1. Co4Cu3Ru [No. 8], lattice fixed to that of Rh3Co4Ru: HSE06 net spin moment 1.2 μB/atom
2. Al5Sr2Zn3 [No. 115], (110)-plane biaxial strain: +3%, cell clamped out of plane: r²SCAN (remark: doubtful) electronic density of states near the Fermi level (within about 0.2 eV) 0.349 states/eV per atom
3. Mo2NbSe8V [No. 25]: r²SCAN (remark: doubtful: it includes the strain energy of another functional's geometry) ΔH_f -0.8 eV per atom
4. Mo3Se4Te4V [No. 6], -3% uniaxial deformation along [010]: r2SCAN+rVV10 volume per atom 23 Å³ per atom
5. In2TiF6 [C2/m]: r²SCAN spectral reflectance at 589 nm 14.63 %, refractive index n (λ = 589 nm) 2.179, extinction coefficient κ (λ = 589 nm) 0.323, refractive index n (λ = 193 nm) 1.488, extinction coefficient κ (λ = 193 nm) 1.535
6. Mo2Nb3Ru2 [No. 166]: RPA@r2SCAN ΔH_f 0.0 eV per atom
7. C14H14N4O6 [No. 2], +1.5% uniaxial deformation along [100]: PBEsol+D3(BJ) computed E_g^dir 1.917 eV
8. AuIn4 [I41/a], on the lattice of AuSn4: SCAN+rVV10 computed VBM–CBM gap 0.0 eV
9. BaGe2 [I4/mmm]: HSE06 (remark: doubtful: it includes the strain energy of another functional's geometry) energy relative to the I41/amd phase 226.6 meV/atom
10. Cu12In3Sn [No. 123]: PBEsol electronic density of states near the Fermi level (within about 0.4 eV) 0.296 states/eV per atom
11. TaPd2In [P4/mmm], on the lattice of ZrPd2In: r²SCAN average distance from each atom to its closest neighbor 2.820 Å, average distance from the Ta site to its 14 nearest neighbors 3.011 Å
12. Ca6F6O2S [No. 162]: SevenNet-l3i5+D3(BJ) (machine-learned potential) ΔH_f -3.5 eV per atom
13. chalcopyrite CdSnP2 [I-42d], +1.8% shear strain between [110] and [001]: HSE06 effective mass of electrons 0.08 m_0; vs expt.: unstrained CdSnP2 (chalcopyrite, I-42d): electron mass 0.036 m_e (300 K)
14. Ru2Co3Ni2 [R3m]: SevenNet-0 (machine-learned potential) (remark: not the ground state) volume per atom 12 Å³ per atom
15. Al2NPSn6 [No. 12]: HSE06 ΔH_f 0.4 eV per atom
16. NbSe8Ti3 [No. 164]: rev-vdW-DF2 ΔH_f -1.1 eV per atom
17. C6H18Br2N2Pd [C2/m], on the lattice of C6H18Cl2N2Pd: r2SCAN+rVV10 computed E_g^dir 2.301 eV
18. La2PdAuAg4 [P1], P1 order with 67% unlike pairs: SOGGA (remark: doubtful: it includes the strain energy of another functional's geometry) ΔH_f -0.3 eV per atom
19. BaCaFeO6Sr [No. 119]: PBEsol net spin moment 0.4 μB/atom
20. Co4Sc5Sn [No. 123]: PET-OMat-S (machine-learned potential) lowest zone-center optical phonon frequency (negative if imaginary) 49.16 1/cm
21. Al5Pt [No. 164]: MACE-MPA-0 (machine-learned potential) isotropic shear modulus μ (Hill approximation) 27.18 GPa, modulus of elasticity (Hill average) 74.22 GPa, elastic constant C11 119.3 GPa, elastic constant C12 75.53 GPa, elastic constant C13 75.17 GPa, elastic constant C33 139.5 GPa
22. B20 CoSi [P213]: HSE06 B_0 253 GPa; vs expt.: bulk modulus 207 GPa
23. BiP2Sc3 [No. 194], -1.5% uniaxial deformation along [0001]: HSE06 computed VBM–CBM gap 0.0 eV
24. Sr5CaCd4 [P4/mmm]: PET-OMat-S (machine-learned potential) lowest zone-center optical phonon frequency (negative if imaginary) 26.48 1/cm